When MoNbCN [Pm, #6] (fixed TaNbCN cell) is calculated with r²SCAN, the electronic DOS in a window of about ±0.2 eV centered on the Fermi energy is 0.455 states/eV per atom. When SrSi₂ [P4₁32, #213] is calculated with PET-OMat-S (machine-learned potential), the volume is 24 A^3/atom. In the lab, SrSi2 (P4132) shows a volume of 23.26 Å³/atom (diffraction). When Sr2MgGe2O7 [P-421m] is calculated with PBEsol, the volume is 15 A^3/atom. We ran LDA on SbFeO₃ [R3m, #160] (ε_[11̄00] = +1.5%, uniaxial) and found that its calculated E_gap is 0.0 eV. We ran PBE+D3(BJ) on RbC₈ [Fddd, #70] (under 4 GPa) (remark: doubtful) and found that its electronic DOS in a window of about ±0.4 eV centered on the Fermi energy is 0.173 states/eV per atom. When Li₂Pt₇Pd₇ [Cm, #8] (+0.8% (010) biaxial strain) is calculated with PBE, the electronic DOS in a window of about ±0.4 eV centered on the Fermi energy is 1.095 states/eV per atom, the ΔE vs. the undeformed cell is 1.533 meV/atom and the direction-averaged in-plane stress σ_ip (positive for tension) is 2.438 GPa. When monoclinic ZrO₂ (-4.5% (001) biaxial strain) is calculated with PBEsol, the conduction-band effective mass is 2.20 m0. When FeTe₂ [P6₃/mmc, #194] is calculated with rev-vdW-DF2, the volume is 24 A^3/atom. In experiments on FeTe2 (Pnnm), the volume is 21.44 Å³/atom (diffraction). When W₃AlC₂ [P6₃/mmc, #194] is calculated with BLYP, the electronic DOS in a window of about ±0.4 eV centered on the Fermi energy is 0.656 states/eV per atom. When Hf₂Ti₂CrC₅ [R3̄m, #166] is calculated with PBE (remark: doubtful), the electronic DOS in a window of about ±0.2 eV centered on the Fermi energy is 0.257 states/eV per atom. We ran LDA (VWN) on AlB2-type HfB2 [P6/mmm] (+1.6% uniaxial strain along [0001]) and found that its electronic DOS in a window of about ±0.2 eV centered on the Fermi energy is 0.101 states/eV per atom. When SnGe2Te3 [I4/mmm] is calculated with PBE, the calculated E_g (direct) is 0.263 eV. When In2GeSiO7 [Cm] (-1.5% biaxial strain in the (100) plane) is calculated with PBE, the volume is 13 A^3/atom. We ran HSE06@PBE on Ca₂ZnN₂ [I4/mmm, #139] (ε_[110] = -2.4%, uniaxial) and found that its calculated E_gap is 1.8 eV. Experimentally, unstrained Ca2ZnN2 (crystalline Ca2ZnN2, I4/mmm) has a band gap of 1.6 eV (powder). We ran rev-vdW-DF2 on AuTeI [P21/c] and found that its calculated E_g (direct) is 0.848 eV. As measured, it has an optical gap of 0.9 eV (approximate value, spectral reflectance). We ran GW (G0W0 from PBEsol) on ferroelectric orthorhombic HfO₂ (+3% (001) biaxial strain) and found that its calculated E_gap is 6.1 eV. In the lab, unstrained HfO2 (amorphous) shows a band gap of 5.7 eV (electron energy loss spectroscopy). We ran r²SCAN on IrCoNi₂Si₄ [Pm, #6] (-1.5% (001) biaxial strain) and found that its electronic DOS in a window of about ±0.2 eV centered on the Fermi energy is 0.327 states/eV per atom. When LaYS₃ [P3m1, #156] (ε_[112̄0] = -0.5%, uniaxial) is calculated with LDA, the volume is 24 A^3/atom. When In8P3As5 [Pm] (-1% biaxial strain in the (001) plane) is calculated with r²SCAN, the volume is 27 A^3/atom. When Ba₂ZrPbO₆ [Fm3̄m, #225] (fixed Ba₂ZrTiO₆ cell) is calculated with PBE, the static dielectric constant κ is 27. We ran GW (G0W0 from LDA) on cubic BaTiO₃ [Pm3̄m, #221] (ε_[110] = +1%, uniaxial) and found that its calculated E_gap is 3.1 eV. In experiments on unstrained BaTiO3 (Pm-3m), the band gap is 3.41 eV (thermal gap from high-temperature equilibrium conductivity (above 600 C), conductivity minimum vs PO2). We ran LDA on Li3Ti2Ir3B [R3m] and found that its total magnetic moment per atom is 0.0 Bohr magnetons per atom. We ran HSE06@PBE on KSbS₂ [R3̄m, #166] and found that its calculated E_gap is 1.6 eV. In the lab, KSbS2 (C2/c) shows a band gap of 1.67 eV (polycrystal, 300 K, database entry flagged as not calculated). When hcp Nb [P63/mmc] is calculated with PBEsol, the electronic DOS in a window of about ±0.2 eV centered on the Fermi energy is 1.353 states/eV per atom and the average v_F is 4.925 10⁵ m/s.